Simulation summary

Re24Ni4Al (I-43m) by GGA-PBE -> calculated lowest unoccupied minus highest occupied band energy on the Brillouin-zone sampling grid (can exceed the band gap, 0 if smaller than 0.1 eV) 0.00 eV
BaSrZrHfO₆ (F4̄3m) by HSE06@PBE -> calculated VBM–CBM gap 5.3 eV
ordered MoS₁.₇₅Se₀.₂₅ (P3m1) by DFT-LDA (remark: doubtful: it includes the strain energy of another functional's geometry) -> E_f -1.1 eV atom⁻¹
GaAl2Sb3 (Imm2) by DFT-LDA -> V/N 29 Å3/atom
Ni2GeO4 (Fd-3m) by GGA-PBEsol -> V/N 10 Å3/atom
MgCd₂ZnO₄ (Pm), applied [100]–[010] shear of +3.6% by SCAN -> calculated lowest direct bandgap 0.872 eV
Pd₂In₃ (P3̄m1), with the lattice vectors of Ni₂In₃ by GGA-PBE -> near-Fermi-level density of states (DOS, window half-width ≈ 0.2 eV) 0.264 states/eV per atom, ħω_p (directional average) 6.020 eV, Drude plasma frequency for light polarized in the basal plane 6.428 eV, c-axis unscreened plasma energy 5.108 eV, orientationally averaged ρλ figure of merit 13.85 10⁻¹⁶ Ω m², (ρλ)_ab 12.41 10⁻¹⁶ Ω m²
ordered NbSe₁.₅Te₀.₅ (P3m1), P3m1-ordered, unlike-pair fraction 20% by GGA-PBEsol -> calculated VBM–CBM gap 0.0 eV
MgCdZnTe₃ (P3m1), +1% biaxial strain in (0001), no Poisson relaxation by GGA-PBEsol -> electron effective mass 0.09 m_e
NbSi₃C₂Ge₂ (P3m1) by r²SCAN (remark: doubtful: it includes the strain energy of another functional's geometry) -> E_f 0.2 eV atom⁻¹
gold (Au) (Fm3̄m), under uniaxial strain of +0.8% in the [001] direction by GGA-PBEsol -> V/N 17 Å3/atom [experiment: unstrained Au (Fm-3m): volume = 16.88 Å³/atom (293 K, diffraction)]
CdZnGe2O6 (R3) by GGA-PBEsol -> V/N 11 Å3/atom
Zn₃S₂Se (P3m1), under biaxial strain of -3% in the (0001) plane by PBE+D3(BJ) -> V/N 20 Å3/atom
PbSc2ZrO6 (R32) by GGA-PBE -> E_f -2.8 eV atom⁻¹
HgCd₃S₂Se₂ (Pmm2) by PET-MAD-S 1.6+D3(BJ) (machine-learned potential) -> G_Hill 13.66 GPa, Young's modulus (Voigt–Reuss–Hill average) 37.87 GPa, VRH Poisson's ratio 0.386, aggregate compressional wave velocity V_P 3.541 km s⁻¹, transverse sound velocity v_t of the polycrystalline aggregate 1.524 km s⁻¹, θ_D from the mean sound velocity 171.3 K
galena (lead monosulfide) by GGA-PBEsol -> V/N 26 Å3/atom [experiment: volume = 26.06 Å³/atom (250 K, diffraction)]